DFT results

LiPF6 [R-3] by r2SCAN meta-GGA => calculated band gap 9.2 eV
Ba2Cu2GaF12 [P-1] by r2SCAN meta-GGA => calculated band gap 0.2 eV
BaHf(AsO4)2 [C2/m] by r2SCAN meta-GGA => calculated band gap 4.9 eV
LuBiO3 [R3c] by r2SCAN meta-GGA => calculated band gap 3.5 eV
Ba3P4O13 [P-1] by r2SCAN meta-GGA => calculated band gap 6.0 eV
Ba2SrSi6O12N2 [P-3] by r2SCAN meta-GGA => calculated band gap 5.3 eV
AuNb(PO4)2 [C2/m] by r2SCAN meta-GGA => calculated band gap 1.7 eV
P2Te2O9 [Cc] by r2SCAN meta-GGA => calculated band gap 4.2 eV; vs lab value: band gap 4.3 eV
Pb2CoWO6 [C2/m] by r2SCAN+U => calculated band gap 2.3 eV
Ag2CuTaTe4 [P-42m] by r2SCAN+rVV10 => calculated band gap 1.3 eV
TlBiTe2 [R-3m] by r2SCAN+rVV10 => calculated band gap 0.6 eV
phe-BeP2N4 by r2SCAN meta-GGA => calculated band gap 4.7 eV
laurionite-type Ba(OH)Cl by r2SCAN meta-GGA => calculated band gap 5.7 eV
RbFe2Se3 [Cmcm] by r2SCAN+rVV10 => calculated band gap 1.2 eV
KNaEuNbO5 [P4/nmm] by r2SCAN meta-GGA => calculated band gap 0.8 eV
spodiosite-type Ca2(PO4)Cl by r2SCAN meta-GGA => calculated band gap 6.1 eV
Zn2GeS4 [I-42m] by r2SCAN meta-GGA => calculated band gap 3.0 eV
CaBi2O6 [P42/mnm] by r2SCAN meta-GGA => calculated band gap 0.1 eV
VBr3 [P-1] by r2SCAN+U+rVV10 => calculated band gap 1.0 eV